DFT results

MACE-MPA-0 (machine-learned potential) gives LiTaO2 (space group P3m1) (ordering with P3m1 symmetry, 25% of pairs unlike) a volume per atom of 9.7 Å³/atom.
r2SCAN predicts that LiNaBi2Se4 (space group P2/m) has a volume per atom of 25.7 Å³/atom.
PET-OMat-S (machine-learned potential) gives Pt4Se (space group P-421c) a volume per atom of 16.6 Å³/atom.
r2SCAN gives HfTi7S8 (space group P-6m2) a volume per atom of 15.2 Å³/atom.
PET-MAD-S 1.6+D3(BJ) (machine-learned potential) gives HgAl2Po4 (space group I-4) (biaxially strained by +1% in the (001) plane) a volume per atom of 35.1 Å³/atom.
PBEsol gives PdPbI6 (space group R-3m) (biaxially strained by +1.5% in the (0001) plane) a volume per atom of 40.8 Å³/atom.
PET-OMat-S (machine-learned potential) gives Ti (space group Fm-3m) a volume per atom of 17.2 Å³/atom. When Ti (P63/mmc) is measured, the volume is 17.66 Å³/atom (diffraction).
PBEsol gives Nb3Al (space group P4/mmm) a volume per atom of 17.0 Å³/atom.